DFT results

Pt₂Si in #139, biaxial ε_∥ = +3%, (001) plane / PBEsol / lowest zone-centre optic mode frequency (negative when imaginary): 157.7 cm^-1
W4Ti in R-3m / PET-OMAD-S (machine-learned potential) / C44: 92.75 GPa / ν (Hill average): 0.335 / v_L (polycrystal): 4.735 km s⁻¹ / isotropic aggregate V_S: 2.360 km s⁻¹ / Θ_D (elastic): 315.5 K
zinc-blende BP, P = 6 GPa / PET-MAD-S 1.6 (machine-learned potential) / lattice thermal conductivity at 300 K, averaged over x, y and z: 536.1 W/m-K / mean κ_lat of the monoisotopic crystal at T = 300 K: 596.2 W/m-K; vs observed: BP (F-43m) at ambient pressure: thermal conductivity 350 W/(m K) (300 K)
3R-CuAlO₂, biaxial ε_∥ = -2%, (0001) plane / PBEsol (remark: doubtful) / phonon thermal conductivity along the c-axis at 300 K: 84.47 W/m-K; vs observed: unstrained CuAlO2 (delafossite, R-3m): thermal conductivity 3.5 W/(m K) (298 K)
ZnTe in F-43m, +1.6% biaxial strain in the (001) plane, other dimensions held / HSE06@PBE / computed E_g: 2.01 eV; vs observed: unstrained ZnTe (F-43m): band gap 2.3 eV (bulk)
RuRh in P-3m1 / PET-OMAD-S (machine-learned potential) / B_0: 309 GPa
HfP2 in P6/mmm / MACE-MPA-0 (machine-learned potential) / cell volume per atom: 16.7 Å^3/atom
ordered Cd₀.₅Zn₀.₅Se in #156 / HSE06 / computed E_g: 1.79 eV; vs observed: Cd0.5Zn0.5Se (alloy, F-43m): band gap 2.1 eV (experimental value quoted from Adachi's 2009 compilation)
rutile-type OsO₂ / PBE / lowest zone-centre optic mode frequency (negative when imaginary): 151.7 cm^-1
AuSb₂ in #205, P = 8 GPa / PBE / density of electronic states g(E) within roughly 0.4 eV on either side of the Fermi level: 0.391 states/eV per atom
antifluorite K₂Se, P = 2 GPa / PBE0@PBE / computed E_g: 4.01 eV
rock-salt ScS in Fm-3m, +2.25% uniaxial strain along [110] / r²SCAN / density of electronic states g(E) within roughly 0.2 eV on either side of the Fermi level: 0.515 states/eV per atom / average Fermi velocity: 7.331 10⁵ m/s / strain-induced change in total energy: 3.553 meV atom⁻¹ / uniaxial stress σ (positive in tension): 2.800 GPa
rock-salt ScSb in Fm-3m / PBEsol / B_0: 72 GPa; vs observed: bulk modulus 58 GPa
layered LiRhO2 in R-3m, -2% biaxial strain in the (0001) plane / MS2 / computed E_g: 2.25 eV
Ca₃NSb in #221, biaxial ε_∥ = -1%, (111) plane / PBE+D4 / cell volume per atom: 22.4 Å^3/atom; vs observed: unstrained Ca3NSb (Pm-3m): volume 22.87 Å³/atom (diffraction)
TaCo₂Al in #123, constrained to the TaRu₂Al lattice / PBE / magnetization M: 0.51 μ_B/atom; vs observed: unstrained TaCo2Al (phase not stated): saturation moment per atom 0.375 μB (at 4.2 or 5 K)
ordered Ga₀.₅In₀.₅As in #166 / r²SCAN / calculated density: 6.633 g/cm^3 / average nearest-neighbor distance ⟨d_NN⟩: 2.718 Å / length of lattice vector a: 3.894 Å / c: 19.13 Å / mean bond length between the In site and its 6 nearest neighbours: 2.838 Å
α-Zr in P63/mmc / optB86b-vdW / density of electronic states g(E) within roughly 0.2 eV on either side of the Fermi level: 1.022 states/eV per atom / average Fermi velocity: 3.317 10⁵ m/s
KLiTe in P4/nmm / PET-OMat-S (machine-learned potential) / cell volume per atom: 30.4 Å^3/atom; vs observed: volume 30.12 Å³/atom (diffraction)
B2 MgAu in #221 / PBEsol / length of lattice vector a: 3.259 Å / calculated density: 10.62 g/cm^3 / average nearest-neighbor distance ⟨d_NN⟩: 2.822 Å; vs observed: a = 3.266 Å (CsCl type (B2))
AlAs, P = 2 GPa / r²SCAN / average electron effective mass: 0.31 m_e; vs observed: AlAs (F-43m) at ambient pressure: electron mass 0.71 m_e (density-of-states, X minimum)
ordered CdTe₀.₅Se₀.₅ in #115 / PBEsol (remark: doubtful) / average linear CTE at 300 K: 4.470 10⁻⁶/K
NbRhCoAl in #99 / PBEsol / B_0: 219 GPa
VFe2Cd in Fm-3m / PBEsol (remark: doubtful) / lowest zone-centre optic mode frequency (negative when imaginary): 179.0 cm^-1